Calculated properties

With DFT-PBEsol, we obtain for Mn3Co2Pt2Ni5 [Pm] a density of states within about 0.4 eV of the Fermi level of 1.274 states/eV per atom, a spin polarisation near the Fermi level of 18.00 % and a largest spin moment on one atom of 2.972 μB.
Calculations on SrLa₂Cu₆ intermetallic [P6/mmm, hexagonal] with BEEF-vdW (remark: doubtful: it includes the strain energy of another functional's geometry) yield an energy of formation of -0.2 eV/atom.
With PET-MAD-S 1.6 (machine-learned potential), we obtain for a neutral He interstitial in Sc3Ir2Cu [Cmmm] (24-atom cell, from the pure elements) a defect formation energy of 2.6 eV.
Calculations on a film with its surfaces parallel to the (110) planes of MoMn₂Al intermetallic (about 8 Å thick) with DFT-PBEsol yield a net moment of 0.5 μB/atom.
Calculations on the (11-20) surface of BaTaRhO6 [P312] (7.9 Å film) with PBEsol+DMFT yield a largest lasting moment of a d shell in the paramagnet of 0.111 μB, a largest instantaneous moment of a d shell of 1.332 μB and a mass enhancement of the quasiparticles of 1.004.
With r2SCAN-L, we obtain for Cl_B in CuAl2-type BCr₂ (25% Cl) a density of states within about 0.4 eV of the Fermi level of 0.937 states/eV per atom.
Calculations on a (001) slab of ScHfAg intermetallic [Pnma, orthorhombic] (12.1 Å film) with DFT-PBEsol yield a surface energy of 2.2 J/m2.
With DFT-PBEsol, we obtain for neutral Fe_V in V₂FeIr₉ intermetallic [P4/mmm, tetragonal] (48-atom cell) (remark: not the ground state) a density of states within about 0.4 eV of the Fermi level of 0.827 states/eV per atom, a spin polarisation near the Fermi level of 5.93 %, a net spin moment of the cell of 16.03 μB and a largest spin moment on one atom of 2.741 μB.
With PET-MAD-S 1.6 (machine-learned potential), we obtain for the (100) surface of CdTe [P42/mnm] (11.9 Å film) a surface energy of 0.2 J/m2.
Calculations on a (100) film of BaZrN2 (about 10 Å thick) with vdW-DF3-opt1 yield a calculated smallest direct gap of 1.168 eV.
Calculations on a neutral Rh vacancy in La2RhSi3 [P6/mmm] (24-atom cell, from the pure elements) with DFT-HSE06 (remark: doubtful: it includes the strain energy of another functional's geometry) yield a defect formation energy of 2.6 eV.
With DFT-r2SCAN, we obtain for a (11-20) slab of magnesium platinum gallium germanide Mg₄Pt₂GaGe [P-6m2, hexagonal] (4.4 Å film) a density of states within about 0.2 eV of the Fermi level of 0.575 states/eV per atom.
Calculations on the strontium cobalt oxide Sr₂Co₃O₅ [Immm, orthorhombic] with DFT-PBEsol yield a net moment of 0.7 μB/atom.
Calculations on SeTaTe [P3m1, trigonal] with TM yield a density of states within about 0.2 eV of the Fermi level of 0.621 states/eV per atom and a mean Fermi velocity of 4.674 10⁵ m/s.
Calculations on Ta_Nb (site 1 of 2) in hafnium niobium nitride HfNbN₂ [P-6m2, hexagonal] (1 in 12) with r2SCAN+SOC (remark: doubtful: it includes the strain energy of another functional's geometry) yield a substitution energy of 0.1 eV.
With DFT (LDA), we obtain for neutral Teᵢ in S₄Sn₃Te₄Ti [C2/m, monoclinic] (36-atom cell, from the pure elements) (remark: doubtful: it includes the strain energy of another functional's geometry) a defect formation energy of 0.4 eV.
Calculations on neutral Vac_Au (next to 6 Au, 3 In and 5 Sc) in Sc₂Au₃In intermetallic [P-3m1, trigonal] (36-atom cell) with r2SCAN+SOC yield a density of states within about 0.4 eV of the Fermi level of 0.490 states/eV per atom.
With DFT (LDA), we obtain for ordered ZrAuAl₀.₅Ga₀.₅ [P-4m2, tetragonal] a hole mass (harmonic mean over directions) of 0.271 m_e.
With DFT-PBEsol, we obtain for Ag2CdGeS4 [I-4] a hole mass (harmonic mean over directions) of 0.491 m_e.
With optB88-vdW, we obtain for a (11-20) slab of lutetium telluride Lu₂Te₃ [R-3, rhombohedral] (3.7 Å film) (remark: doubtful: it includes the strain energy of another functional's geometry) a surface energy of 0.7 J/m2.
With HISS, we obtain for Mo4STe7 [P1] a calculated widest gap near the Fermi level of 1.001 eV and a calculated gap between filled and empty levels of 1.001 eV.
Calculations on Br_O (next to 2 Al and 1 V) in aluminum vanadium oxide AlVO₄ [Pnc2, orthorhombic] (1 in 16) with DFT-PBEsol yield a net spin moment of the cell of 1 μB.
With DFT-PBEsol, we obtain for the (110) surface of La2AuCu [Pmn21] (7.9 Å film) a work function of 3.0 eV.
With DFT-PBEsol, we obtain for the rhodium platinum germanide RhPtGe [F-43m, cubic] a density of states within about 0.4 eV of the Fermi level of 0.349 states/eV per atom.
Calculations on Ti_Ga in vanadium gallium oxide VGaO₃ [P6₃/mmc, hexagonal] (1 in 8) with DFT-PBEsol yield a density of states within about 0.4 eV of the Fermi level of 0.608 states/eV per atom, a spin polarisation near the Fermi level of 99.09 %, a net spin moment of the cell of 17 μB and a largest spin moment on one atom of 1.774 μB.
With DFT (LDA), we obtain for a film with its surfaces parallel to the (001) planes of silver tin manganese telluride AgSnMnTe₃ (about 9 Å thick (on the ordered crystal's own axes), with S for the outermost Te) a calculated band gap of 0.0 eV.
With HSE12, we obtain for CdZn4SSe4 [I-4m2] a calculated smallest direct gap of 2.478 eV and a hole mass (harmonic mean over directions) of 0.351 m_e.
Measurements on NaCd4P3 (R-3m) find a band gap of 1.0 eV (nanostructure, diffuse reflectance). Calculations on a (11-20) slab of sodium cadmium phosphide NaCd₄P₃ [R-3m, rhombohedral] (4.3 Å film) with PBEsol+D3(BJ) yield a calculated band gap of 0.9 eV.
With DFT-r2SCAN, we obtain for neutral Vac_Pd (site 4 of 7) in Pt₃Pd₁₃ intermetallic [Amm2, orthorhombic] (32-atom cell, Pd-rich) a defect formation energy of 1.3 eV.
With r2SCAN+SOC, we obtain for Ca₄Cu₃Al intermetallic [Pmm2, orthorhombic] a density of states within about 0.4 eV of the Fermi level of 0.627 states/eV per atom.
Calculations on TiFe₂Co₅ intermetallic [I4/mmm, tetragonal] with DFT-r2SCAN (remark: doubtful) yield a lattice constant a of 3.993 Å, a lattice constant c of 11.77 Å, a density of 8.034 g/cm³, a mean distance to the nearest neighbour of 2.449 Å and a shortest distance between two atoms of 2.426 Å.
Calculations on Co substituting for Fe in FeAsO4 [C2] (1 in 4) with DFT-HSE06 (remark: doubtful: it includes the strain energy of another functional's geometry) yield a substitution energy of 1.3 eV.